Calculated properties

[PET-OMat-S (machine-learned potential)] SnPbBa2Se3S in Pm, +2% uniaxial strain along [001], other dimensions held: energy relative to the unstrained cell = 1.474 meV/atom, uniaxial stress, positive in tension = 0.674 GPa
[HSE06] HfTi2N in Cmmm: lowest optical phonon at the zone centre (negative if imaginary) = 147.8 cm⁻¹
[SevenNet-l3i5 (machine-learned potential)] Al3Cu2NiHfY2 in Amm2: lowest optical phonon at the zone centre (negative if imaginary) = 82.44 cm⁻¹
[SevenNet-0 (machine-learned potential)] RuVNb4 in P4/mmm: bulk modulus = 190 GPa
[PET-OMAD-S (machine-learned potential)] ordered HfSi0.5Ge0.5O4 in I-4m2: bulk modulus = 219 GPa
[PBEsol] Ba4SbTe2Br in I4/mmm: volume = 41.1 Å³ per atom
[r²SCAN] ZnAg2GeTe4 in I-4: formation energy = -0.22 eV per atom
[r2SCAN+D3(BJ)] Pt2Sn3S8Se2 in P3m1, -1.5% uniaxial strain along [11-20]: theoretical band gap = 0.62 eV
[PBEsol] BaLaCuSe4 in I4mm (remark: without LO-TO splitting): highest zone-center phonon frequency = 208 cm⁻¹
[PBEsol] Ni2AuTa in I4/mmm: lowest optical phonon at the zone centre (negative if imaginary) = 105.8 cm⁻¹
[rev-vdW-DF2] tetradymite-type Bi2Se2Te, at 1.5 GPa (remark: without LO-TO splitting): highest zone-center phonon frequency = 168 cm⁻¹ [observed: Bi2Se2Te (rhombohedral tetradymite-type, R-3m) at ambient pressure: highest zone-centre phonon 159 cm⁻¹ (300 K, polarised micro-Raman)]
[r²SCAN] CrIr3 in Pm-3m, +3% uniaxial strain along [111]: net magnetic moment = 0.34 μB per atom
[PBEsol] RbAsS2 in Cc, -1% biaxial strain in the (010) plane: lowest optical phonon at the zone centre (negative if imaginary) = 28.53 cm⁻¹, mean electronic relative permittivity = 4.398, long-wavelength refractive index (mean over directions) = 2.097
[PBEsol] LiLaSe2 in R-3m: mean electron effective mass = 0.45 electron masses
[r2SCAN+D3(BJ)-ATM] Na2GeMoN4 in I-4, +1.6% uniaxial strain along [001]: energy relative to the unstrained cell = 0.612 meV/atom, uniaxial stress, positive in tension = 0.886 GPa
[LDA] HfSnO3 in R3m, started as R3m: formation energy = -2.93 eV per atom
[r2SCAN-L] orthorhombic tridymite (silicon(IV) oxide) in C222_1, at 1.5 GPa: volume = 13.7 Å³ per atom [observed: SiO2 (C2221) at ambient pressure: volume 15.08 Å³/atom (diffraction)]
[HSE06] germanium carbide in P4_2/mnm: theoretical band gap = 3.05 eV
[PBEsol] Mn2LuO6 in P-31m (remark: without LO-TO splitting): highest zone-center phonon frequency = 695 cm⁻¹
[LDA] Cu3SbTe2S2 in Cmm2: volume = 22.3 Å³ per atom
[HISS] CdRbClBr2 in P2_1/m, +0.75% biaxial strain in the (001) plane: theoretical band gap = 4.82 eV
[r2SCAN+D3(BJ)] AlClI2 in P1: density = 4.083 g/cm³, mean distance to the nearest neighbour = 2.538 Å, lattice constant a = 6.488 Å, lattice constant b = 6.687 Å, lattice constant c = 7.138 Å, mean distance from I to its 2 nearest neighbours = 2.732 Å
[EAM (force field)] Zr2MoAu in Fm-3m, +3% biaxial strain in the (001) plane, other dimensions held (remark: without LO-TO splitting): highest zone-center phonon frequency = 185 cm⁻¹
[MACE-MPA-0 (machine-learned potential)] SnAu2BaS2Se2 in C2: volume = 29.8 Å³ per atom